Simulation summary

r2SCAN gives LiO2Tb (No. 1) an average volume per atom of 13.1 Å^3/atom.
r2SCAN gives BiHf2TaO8 (P1) an average volume per atom of 11.7 Å^3/atom.
r2SCAN predicts that LuO4Sb (No. 88) has an average volume per atom of 12.1 Å^3/atom.
PBE predicts that half-Heusler CoNbSb has an average volume per atom of 17.8 Å^3/atom.
When Ca2CdP2 (Cmc21) is measured, the volume is 23.95 Å³/atom (296 K, diffraction). HSE06 predicts that Ca2CdP2 (No. 36) has an average volume per atom of 23.9 Å^3/atom.
r2SCAN+U predicts that Co3FeK4O8 (No. 1) has an average volume per atom of 15.4 Å^3/atom.
As measured, Cl3NiRb (P63/mmc) has a volume of 24.74 Å³/atom (diffraction). PBE gives hexagonal perovskite Cl3NiRb an average volume per atom of 26.0 Å^3/atom.
r2SCAN+rVV10 gives CsFrTe (No. 216) an average volume per atom of 59.4 Å^3/atom.